DFT results

[revPBE] alpha-Ga2O3 [R-3c, no. 167]: calculated minimum vertical band gap = 2.313 eV; vs experiment: smallest direct gap 5.32 eV (corundum)
[LDA] In6AlP7 [I-4m2, no. 119]: calculated minimum vertical band gap = 0.862 eV
[revTPSS] YAl5N6 [P-3m1, no. 164]: calculated minimum vertical band gap = 1.182 eV
[PBE0] ZrHfO4 [Cmmm, no. 65]: calculated minimum vertical band gap = 5.981 eV
[HSE06] α-CuAlCl4, +1% [001] uniaxial strain: calculated minimum vertical band gap = 4.656 eV; vs experiment: unstrained CuAlCl4 (P-42c): optical gap 4.3 eV (powder, diffuse reflectance edge)
[LDA] GaB3N2P2 [Imm2, no. 44], (010) plane strained biaxially by -0.8%: calculated minimum vertical band gap = 1.805 eV
[PBE0@PBE] SnGeSiN4 [Pm, no. 6], (100) plane strained biaxially by +4.5%: calculated minimum vertical band gap = 3.185 eV
[HSE06@PBE] HfPtS4 [P2/m, no. 10], (100) plane strained biaxially by -1.5%: calculated minimum vertical band gap = 1.761 eV
[r²SCAN] TiO2 [P3121]: calculated minimum vertical band gap = 3.988 eV; vs experiment: TiO2 (anatase, I41/amd): smallest direct gap 3.5 eV
[HSE06@PBE] NaCl-type TlBr: calculated minimum vertical band gap = 2.516 eV; vs experiment: TlBr (Pm-3m): smallest direct gap 3.05 eV (optical)
[GW (G₀W₀@PBE)] MgTe [F-43m], at 3 GPa: calculated minimum vertical band gap = 3.929 eV; vs experiment: MgTe (F-43m) at ambient pressure: band gap 3.6 eV
[HSE06@PBE] Cs6O2ICl [P-6m2, no. 187]: calculated minimum vertical band gap = 3.206 eV
[revPBE] Cd3SSeTe [P3m1, no. 156] (remark: doubtful: the gap is so narrow that the bands may be crossed or inverted): calculated minimum vertical band gap = 0.052 eV
[PBE+U] TaVO5 [Pm], on the lattice of TaNbO5: calculated minimum vertical band gap = 1.012 eV
[PBE+D3(BJ)] MgHgCl4 [P-4m2, no. 115]: calculated minimum vertical band gap = 2.437 eV
[HSE06@PBE] Ba2LaSbO6 [C2/m, no. 12]: calculated minimum vertical band gap = 5.956 eV